Simulation summary

Compound & Space group & lab value & Theory & Average volume per atom [Å³ per atom] \\
\hline
SmCuS$_2$ & #14 & volume = 19.29 Å³/atom (diffraction) & DFT-r2SCAN & 19.3 \\
NiCdBi & #216 & - & DFT-r2SCAN & 20.9 \\
thortveitite-type Mg$_2$As$_2$O$_7$ & - & volume = 11.77 Å³/atom (diffraction) & DFT-HSE06 & 11.8 \\
GdCuSi & #194 & - & DFT-r2SCAN & 19.1 \\
MgHfIr2 & Fm-3m & - & DFT-r2SCAN & 15.9 \\
Cu$_2$BeGeS$_4$ & #121 & - & DFT-r2SCAN & 17.2 \\
CuIn$_2$Se$_3$I & #8 & - & DFT-r2SCAN & 29.0 \\
Mg$_3$Cd & #194 & - & DFT-r2SCAN & 21.4 \\
Sr16TiGe15O48 & Fm-3m & - & r2SCANh & 10.9 \\
BaV2O6 & C222 & - & DFT-r2SCAN & 15.8 \\
ilmenite NaSbO$_3$ & - & volume = 12.92 Å³/atom (diffraction) & DFT-HSE06 & 13.1 \\
Ca$_2$Pd$_2$Sb & #43 & - & DFT-r2SCAN & 23.1 \\